Calculated properties

Compound  Space group  System  Functional  Remark  Result  experiment
Sr2MgO2(SO4)  P-1, triclinic  -  r2SCAN  -  net magnetic moment μ 0.00 μ_B/atom  -
CrSn3P4  P3, trigonal  -  r²SCAN+rVV10  the magnetic order is undecided  net magnetic moment μ 0.00 μ_B/atom  -
FeBeSi  P4/nmm, tetragonal  (210) surface, no spin  r2SCAN  -  γ_surf 2.45 J/m^2  -
ThFe2SnC  Cmcm, orthorhombic  -  r2SCAN  -  maximum atomic magnetic moment μ_max 2.29 μB; saturation magnetization 0.00 T; unsigned degree of spin polarisation at E_F 0.00 %; FM stabilisation energy against the most favourable competing order -207 meV per magnetic atom  -
MgPdV2O6  P1, triclinic  -  r²SCAN+U  -  calculated density 4.67 g/cc; signed distance to the hull of all other phases (positive above) 103 meV per atom; electronic DOS g(E_F) 0.07 per eV per atom  -
NaHg4SbTe3  P-43m, cubic  -  r²SCAN+rVV10  -  bulk modulus B 40 GPa  -
BaLaNbO5  P21/c  -  r2SCAN  -  calculated density 6.50 g/cc; signed distance to the hull of all other phases (positive above) 43 meV per atom; cohesive energy 6.65 eV per atom  -
Ti7Ge  Pma2  -  r2SCAN  -  ΔE_f -0.21 eV per atom  -
Hg2CdTe2S  Cmc21  -  r²SCAN+rVV10  -  net magnetic moment μ 0.00 μ_B/atom  -
Pt2CrO7  P63mc, hexagonal  -  r²SCAN+rVV10  -  atomic volume 13.7 Å^3/atom  -
CrTi3Se6S2  R-3m  -  r²SCAN+rVV10  -  bulk modulus B 51 GPa  -
TiMoPt2  Pmmn, orthorhombic  -  r2SCAN  -  net magnetic moment μ 0.00 μ_B/atom  -
BaCl2  I41/amd, tetragonal  -  r²SCAN+rVV10  -  calculated E_gap 5.96 eV  -
Al2ZrS5  I-4m2  -  r²SCAN+rVV10  -  calculated density 3.13 g/cc; signed distance to the hull of all other phases (positive above) 21 meV per atom; cohesive energy 5.05 eV per atom  -
Ca7B2  P4/mmm, tetragonal  -  r2SCAN  the magnetic order is undecided  maximum atomic magnetic moment μ_max 0.04 μB; saturation magnetization 0.01 T; unsigned degree of spin polarisation at E_F 3 %  -
ZnNi3S4  P3m1, trigonal  -  r²SCAN+rVV10  -  ΔE_f -0.53 eV per atom  -
GaSn3As5  P-4, tetragonal  -  r²SCAN+rVV10  -  atomic volume 26.4 Å^3/atom  -
Ta4Ir5As5  I-4, tetragonal  -  PBEsol  -  bulk modulus B 179 GPa  -
LiMn2O4  Pnma, orthorhombic  -  r²SCAN+U  -  atomic volume 9.6 Å^3/atom  LiMn2O4 (Fd-3m): volume 10.02 Å³/atom (diffraction)
Sr5PtC2S2  C2/m  -  r2SCAN  -  atomic volume 28.2 Å^3/atom  -
ZnRu2O5  C2/c, monoclinic  -  r2SCAN  -  net magnetic moment μ 0.00 μ_B/atom  -
Sn5Ge4  P3, trigonal  -  r2SCAN  -  calculated density 5.49 g/cc; signed distance to the hull of all other phases (positive above) 59 meV per atom; cohesive energy 3.48 eV per atom; electronic DOS g(E_F) 0.13 per eV per atom  -
Sr2BiAlO5  P21, monoclinic  -  r2SCAN  -  net magnetic moment μ 0.00 μ_B/atom  -
Tl2MoSe4  P-62m, hexagonal  -  r2SCAN  -  net magnetic moment μ 0.00 μ_B/atom  -
Sr3RhO5  P-1, triclinic  -  r2SCAN  -  calculated E_gap 0.00 eV  -
YZr2Te3  P-62m, hexagonal  -  r²SCAN+rVV10  -  calculated density 7.07 g/cc; signed distance to the hull of all other phases (positive above) 86 meV per atom; cohesive energy 5.15 eV per atom; electronic DOS g(E_F) 0.66 per eV per atom  -
MgGaAt5  P-1, triclinic  -  r²SCAN+rVV10  -  atomic volume 40.2 Å^3/atom  -
LuY5Cu6Ge6  P31m, trigonal  -  r²SCAN+rVV10  -  atomic volume 18.5 Å^3/atom  -
MnFeSnSe3  Cmcm  -  r²SCAN+rVV10  -  ΔE_f -0.48 eV per atom  -
MnF2  Fd-3m, cubic  -  r²SCAN+U  -  net magnetic moment μ 0.00 μ_B/atom  -
Fe2Ti3N3  I4/mmm, tetragonal  -  r2SCAN  -  bulk modulus B 242 GPa  -
YHfSnN3  Pnma, orthorhombic  -  r²SCAN+rVV10  -  ΔE_f -1.31 eV per atom  -